Calculations on CoNi₃Si₈ (space group Pmmm) with PBE yield a lattice constant a of 3.828 Å, a lattice parameter b of 5.401 Å and a c lattice constant of 7.656 Å. Calculations on a Cd substitutional on Al (CdAl) in LuAlO₃ (space group R3c) (25% Cd) with LDA yield a net μ_spin per cell of 0.996 μ_B and a largest atomic spin magnetic moment of 0.081 μ_B. Calculations on the (101̄0) surface plane of alpha-GaN (5.5 Å film) with PBEsol yield a CBM depth below vacuum of 3.9 eV. Measurements on it find an electron affinity of 4.06 eV ((10-10) face, scanning tunnelling spectroscopy in vacuum). With SevenNet-0 (machine-learned potential), we obtain for CdHg₂Te₃ (space group Imm2) a ΔE_f of -0.3 eV per atom. With PBE, we obtain for the (010) surface of NbW2 (space group Fmmm) (9.1 Å film) a mean NN distance of 2.733 Å, a z_max − z_min of the slab's atomic positions of 6.899 Å and a shortest interatomic distance of 2.700 Å. Calculations on InGa₂AlAs₂N₂ (space group Cm) with LAK (remark: doubtful: it includes the strain energy of another functional's geometry) yield a ΔE_f of -0.3 eV per atom. With HSE06@PBE, we obtain for the (100) surface plane of o-HfO₂ (space group Pca2₁) (7.8 Å film) a calculated minimum vertical band gap of 5.919 eV. As measured, bulk HfO2 (monoclinic, P21/c) has a smallest direct gap of 5.61 eV (powder, 300 K, diffuse reflectance). Calculations on CdZn₂Te₂Se (space group P3m1) with PBEsol (remark: doubtful: it includes the strain energy of another functional's geometry) yield a ΔH_mix relative to CdZn₂Se₃ (P3m1) and CdZn₂Te₃ (P3m1) of 27.98 meV/atom.